Simulation summary

At the r²SCAN level, intermetallic Ni2AuIn4Ga (R-3m, #166) shows a formation energy from the elements of -0.24 eV/atom. According to r2SCANh, titanium tantalum oxide (TiTaO4) (C2/m, #12) has a formation energy from the elements of -3.14 eV/atom. According to r²SCAN, lanthanum iron silicide (LaFe2Si2) (I4/mmm, #139) has a formation energy from the elements of -0.48 eV/atom. According to r²SCAN, La2NiWO6 (P21/c) has a formation energy from the elements of -2.72 eV/atom. At the r²SCAN level, zinc manganese selenide (ZnMnSe2) (P3m1, #156) shows a formation energy from the elements of -0.88 eV/atom. According to PBE, Li3BO3 (R-3c, #167) (nonmagnetic calculation) has a formation energy from the elements of -2.18 eV/atom. According to r2SCAN+U+rVV10, Cs2CoVCl6 (Pmma) has a formation energy from the elements of -1.80 eV/atom. At the r2SCAN+rVV10 level, WTi2Li2OF14 (Cc, #9) shows a formation energy from the elements of -3.29 eV/atom. At the r2SCAN+rVV10 level, Ti2HgB2F2 (P-3m1) shows a formation energy from the elements of -1.79 eV/atom. According to r²SCAN, Hf2N2Se (P-3m1, #164) has a formation energy from the elements of -1.88 eV/atom. At the r²SCAN level, intermetallic DyMo2Al4 (I4/mmm, #139) shows a formation energy from the elements of -0.43 eV/atom. At the PBE level, Rb3Mn2As2F (I4/mmm) shows a formation energy from the elements of -0.90 eV/atom. At the r2SCAN+rVV10 level, lutetium indium sulfide (LuInS3) (P6_3mc, #186) shows a formation energy from the elements of -1.51 eV/atom. In the lab, LiMn2O4 (Fd-3m) shows a formation enthalpy of -1381 kJ/mol (298 K). According to r2SCAN+U, lithium manganese oxide (LiMn2O4) (P-3m1, #164) has a formation energy from the elements of -2.01 eV/atom. At the r2SCAN+rVV10 level, PdSeCl (P-1, #2) shows a formation energy from the elements of -0.48 eV/atom. According to r²SCAN, intermetallic Cs2RbAg3 (P-3m1, #164) has a formation energy from the elements of 0.18 eV/atom.